Experiment gives B2 Ta1 (P6/mmm) a volume of 8.81 Å³/atom (diffraction).
Q: What does PBEsol give for B2 Ta1 in Pmmn?
A: The volume is 10.3 A^3/atom.